Simulation summary

With EAM (force field), we obtain for rhombohedral CoTiAl2 in R3m, #160 (remark: doubtful: it relaxed to a cell whose proportions differ from the given one's by over 8%) a volume of 15.5 Å³/atom.

With rigid-ion Morse (force field), we obtain for tetragonal ZrSiO4 in I4_1/amd, #141 (ε_[110] = -3%, uniaxial) a volume of 10.8 Å³/atom. As measured, unstrained ZrSiO4 (I41/amd) has a volume of 10.90 Å³/atom (diffraction).

With GGA-PBEsol, we obtain for ScAlO3 perovskite in Pnma (+3% uniaxial strain along [001]) a lattice constant a of 5.195 Å, a lattice constant b of 7.143 Å, a lattice constant c of 5.073 Å, a density of 4.232 g/cm³, a mean distance to the nearest neighbour of 1.943 Å and a shortest distance from Al to its first shell of neighbours of 1.903 Å. In the lab, ScAlO3 (Pnma) shows a = 5.232, b = 7.204, c = 4.937 Å (diffraction, on the paper's own axes). In the lab, unstrained ScAlO3 (perovskite, Pnma) shows a density of 4.28 g/cm³.

With GGA-PBE, we obtain for FeAg3 in Pmm2 an energy of formation of 0.29 eV/atom.

Calculations on tetragonal W5Si3 in I4/mcm, #140 (ε_[001] = +1%, uniaxial) with GGA-PBEsol yield a mean transverse strain of -0.257 %.

With GGA-PBE, we obtain for cubic TiMoRe2 in Fm-3m, #225 a lowest optical phonon at the zone centre (negative if imaginary) of 174.4 cm⁻¹.

Calculations on orthorhombic Pt2GeSi in Pmc2_1, #26 with PET-OMat-S (machine-learned potential) yield a volume of 16.1 Å³/atom.

With GGA-PBEsol, we obtain for In3GaSb4 in Amm2 an energy of formation of -0.07 eV/atom.

Calculations on Cd2Zn2S3Se in P3m1 (on the lattice of Mg2Zn2S3Se) with HSE06@PBE yield a calculated band gap of 2.25 eV.

Calculations on Cd4SSeTe2 in Pm (at 2 GPa) with GGA-PBE yield a volume of 30.4 Å³/atom.

With GGA-PBEsol, we obtain for monoclinic Al2GeSiO7 in Cm, #8 an energy of formation of -2.64 eV/atom.

Calculations on gupeiite (Fe3Si) with PET-OMat-S (machine-learned potential) yield a longitudinal speed of sound in a polycrystal of 6.544 km/s, a transverse speed of sound in a polycrystal of 3.599 km/s and an elastic Debye temperature of 539.5 K. In the lab, it shows a Debye temperature of 501 K (from elastic constants at 0 K).

With DFT-LDA, we obtain for RhCo5Al6 in P4/mmm a volume of 11.3 Å³/atom.

Calculations on TiO2 in P3121 (-0.75% uniaxial strain along [0001]) with MACE-MPA-0 (machine-learned potential) yield a volume of 19.7 Å³/atom. In experiments on unstrained TiO2 (P42/mnm), the volume is 10.41 Å³/atom (diffraction).

Calculations on SnGeC6 in P-42m (at 6 GPa) with B3LYP yield a calculated smallest direct gap of 2.479 eV.

With GGA-PBE, we obtain for B82 Ni2In a lattice constant a of 4.314 Å, a lattice constant c of 5.254 Å, a density of 9.106 g/cm³ and a mean distance to the nearest neighbour of 2.536 Å. Experimentally, Ni2In (P63/mmc) has a = 4.265, c = 5.163 Å (diffraction).

With rSCAN, we obtain for rhombohedral CrF3 in R-3c, #167 (magnetic moments reversed on every other (10-10) plane) (remark: doubtful: it includes the strain energy of another functional's geometry) an energy relative to the ferromagnetic start of -4.35 meV per Cr atom.

With PET-MAD-S 1.6 (machine-learned potential), we obtain for InGaAlAs3 in P3m1 a shear modulus (Hill average) of 34.31 GPa, a Young's modulus (Hill average) of 86.83 GPa, an elastic constant C11 of 111.6 GPa, an elastic constant C12 of 39.03 GPa, an elastic constant C13 of 31.45 GPa and an elastic constant C33 of 128.2 GPa.

Calculations on antifluorite Rb2Te in Fm-3m, #225 with HSE yield a calculated band gap of 2.63 eV. As measured, Rb2Te (phase not stated) has a band gap of 3.3 eV.

Calculations on monoclinic Ti3CoSi4 in Pm, #6 with GGA-PBEsol yield a volume of 13.7 Å³/atom.

With GGA-PBEsol, we obtain for AlGa2PAs2 in Imm2 a transverse speed of sound in a polycrystal of 3.189 km/s and an elastic Debye temperature of 374.6 K.

Calculations on tetragonal BaTiO3 in P4mm, #99 ((001) plane strained biaxially by +2%, remaining dimensions unchanged) with GGA-PBEsol yield a mean distance to the nearest neighbour of 2.105 Å, a shortest distance from Ti to its first shell of neighbours of 1.838 Å and a longest distance from Ti to its first shell of neighbours of 2.199 Å.

Calculations on L21 TmAu2In with PW91 yield a density of states within about 0.2 eV of the Fermi level of 3.306 states/eV per atom, a mean Fermi velocity of 1.251 10⁵ m/s, a spin polarisation near the Fermi level of -86.46 % and a largest spin moment on one atom of 1.329 μB.

With GGA-PBE, we obtain for tetragonal GeY2S4 in I-4m2, #119 (ε_[001] = +2.25%, uniaxial) a calculated smallest direct gap of 1.240 eV.

Calculations on trigonal TaMoS2Te2 in P3m1, #156 with rev-vdW-DF2 yield an energy of formation of -0.65 eV/atom.

With GGA-PBE, we obtain for tetragonal SnSi3 in P-4m2, #115 (biaxially strained by +1.5% in the (001) plane) (remark: without LO-TO splitting) a top optical phonon of 428 cm-1.

Calculations on monoclinic Sc2AlGa3N6 in Cm, #8 (pressurized to 1.5 GPa) with HSE yield a calculated smallest direct gap of 3.176 eV.

Calculations on rhombohedral GeSi9 in R3m, #160 (biaxially strained by -2.25% in the (0001) plane) with PET-OMAD-S (machine-learned potential) yield an energy relative to the unstrained cell of 12.50 meV/atom and a mean in-plane stress, positive in tension of -4.506 GPa.

With SCAN, we obtain for tetragonal NaNb4O5F in P4/mmm, #123 (biaxially strained by +1% in the (001) plane) a density of states within about 0.4 eV of the Fermi level of 0.199 states/eV per atom.

With MACE-MPA-0 (machine-learned potential), we obtain for orthorhombic Ba2ZnAsBi in Ima2, #46 a shear modulus (Hill average) of 14.64 GPa, a Young's modulus (Hill average) of 38.06 GPa, a Poisson's ratio (Hill average) of 0.300, a longitudinal speed of sound in a polycrystal of 2.940 km/s, a transverse speed of sound in a polycrystal of 1.572 km/s and an elastic Debye temperature of 159.8 K.

With MS2, we obtain for cubic La3ScAg4 in Im-3m, #229 a density of states at the Fermi level of 0.844 states/eV per atom.

Calculations on CsRbZrF6 in P-3m1 (-1.5% uniaxial strain along [1-100]) with GGA-PBEsol yield a volume of 18.2 Å³/atom.